First-principles data

Crystal	Space group	System	Functional	Remark	Result	lab value
RuFeSe4	P2/m, No. 10	-	r2SCAN meta-GGA	-	average volume per atom 17.5 A^3/atom	-
chromium(III) nitride	I4/mmm, No. 139	-	DFT (PBE)	-	elastic Debye temperature θD 780.5 K	-
metallic silver	Fm-3m, No. 225	-	SCC-DFTB (tight binding)	-	average volume per atom 19.3 A^3/atom	volume = 17.05 Å³/atom (293 K, diffraction)
CaSnHf2O6	Amm2, No. 38	-	r2SCAN meta-GGA	-	heat of formation -3.22 eV per atom	-
1T-SnSe2	P-3m1	+4.5% shear strain between [11-20] and [1-100]	PBE+D3(BJ)	-	strain energy per atom 6.082 meV atom⁻¹; shear stress component 1.701 GPa	-
HfSiC2	P63mc	-0.8% biaxial strain in the (0001) plane	optB88-vdW	-	conduction-band effective mass 0.31 m0	-
PbSi4CGe4	R3m, No. 160	at a pressure of 4 GPa	rev-vdW-DF2	-	theoretical band gap 0.00 eV	-
HfCu	Pm-3m, No. 221	-	DFT (PBE)	-	average volume per atom 17.0 A^3/atom	-
GeMoCSn	Pmm2, No. 25	-	LAK	-	theoretical band gap 0.00 eV	-
Al2O3	R3m	+2.4% uniaxial strain along [0001], other dimensions held	HSE06@PBE	-	theoretical band gap 5.85 eV	unstrained Al2O3 (α, R-3c): band gap = 8.8 eV (direct)
stannous sulfide	Imm2, No. 44	-	rev-vdW-DF2	-	average volume per atom 24.6 A^3/atom	SnS (Pnma): volume = 24.54 Å³/atom (diffraction)
bcc cobalt metal	-	-	r2SCAN meta-GGA	-	D(E) averaged from about 0.2 eV below to about 0.2 eV above EF 0.955 states/eV per atom; ⟨vF⟩ 4.921 10⁵ m/s; spin polarization ratio near the Fermi energy -71.84 %; maximum site-projected spin moment 1.966 Bohr magnetons	Co (Im-3m): ordered moment = 1.7 μB (film, for Co)
hcp Ru	P63/mmc	+0.5% biaxial strain in the (0001) plane	EAM (force field)	-	softest optical mode frequency at q = 0 (negative if unstable) 168.1 cm^-1	-
GaAlNAs	Pmm2, No. 25	-	AM05	-	average volume per atom 16.0 A^3/atom	-
Ni2GeTi	Pmmn, No. 59	-	MACE-MPA-0 (machine-learned potential)	-	average volume per atom 12.7 A^3/atom	-
SnSi11	C2, No. 5	-	DFT-LDA	doubtful	conduction-band effective mass 0.34 m0	-